Simulation summary

With PET-MAD-S 1.6 (machine-learned potential), we obtain for V2Pd [Fmmm] (remark: doubtful: it relaxed to a cell whose proportions differ from the given one's by over 8%) a lowest optical-branch frequency at the BZ center (negative for an imaginary mode) of 30.15 1/cm. With r²SCAN+D3(BJ), we obtain for beta-V2O5 [P21/m] (-1.2% biaxial strain in the (001) plane) a lowest optical-branch frequency at the BZ center (negative for an imaginary mode) of 101.0 1/cm. Calculations on VIr2Zn [P4/mmm] (-1% biaxial strain in the (001) plane) with r2SCAN yield a lowest optical-branch frequency at the BZ center (negative for an imaginary mode) of 85.78 1/cm. When HfO2 (monoclinic, P21/c) is measured, the refractive index is 2.01 (film, at 550 nm, spectroscopic ellipsometry). When HfO2 (phase not stated) is measured, the electronic permittivity is 4 (refractive index squared). Calculations on monoclinic HfO2 [P21/c] with r2SCAN yield a lowest optical-branch frequency at the BZ center (negative for an imaginary mode) of 113.0 1/cm, a mean high-frequency relative permittivity of 4.541 and a mean long-wavelength refractive index of 2.131. Calculations on Cs2HgSnSe4 [I-4] with HSE06 yield a lowest optical-branch frequency at the BZ center (negative for an imaginary mode) of 16.13 1/cm. Calculations on ordered Mg0.5Zn0.5S0.5Se0.5 [P4/mmm] with PET-MAD-S 1.6 (machine-learned potential) yield a lowest optical-branch frequency at the BZ center (negative for an imaginary mode) of -100.7 1/cm. Calculations on SnPbGe4S2Te4 [Cm] ((001) biaxial strain, ε = -1.5%) with PBEsol yield a lowest optical-branch frequency at the BZ center (negative for an imaginary mode) of 41.91 1/cm. With r2SCAN, we obtain for MgBi4O8 [P-1] (+2% biaxial strain in the (001) plane, other dimensions held) a lowest optical-branch frequency at the BZ center (negative for an imaginary mode) of 29.71 1/cm. With r2SCAN, we obtain for ordered In0.4Ga0.6P0.6As0.4 [R3m] a lowest optical-branch frequency at the BZ center (negative for an imaginary mode) of 39.92 1/cm. With r2SCAN, we obtain for Ge4Si [C2/m] a lowest optical-branch frequency at the BZ center (negative for an imaginary mode) of 73.69 1/cm, a κ_l,avg (300 K) of 45.13 W/m·K and a directionally averaged lattice thermal conductivity at room temperature without isotope scattering of 51.62 W/m·K. Calculations on Ga4Al2P3As3 [P-4m2] (+3% axial strain in the [100] direction) with PBEsol yield a lowest optical-branch frequency at the BZ center (negative for an imaginary mode) of 57.43 1/cm. With PET-OMAD-S+D3(BJ) (machine-learned potential), we obtain for ordered Ga0.2Al0.8P [I-4m2] a lowest optical-branch frequency at the BZ center (negative for an imaginary mode) of 82.38 1/cm, a κ_l,avg (300 K) of 37.78 W/m·K, a phonon thermal conductivity κ_ph in the plane normal to c at room temperature of 44.30 W/m·K and a directionally averaged lattice thermal conductivity at room temperature without isotope scattering of 38.23 W/m·K.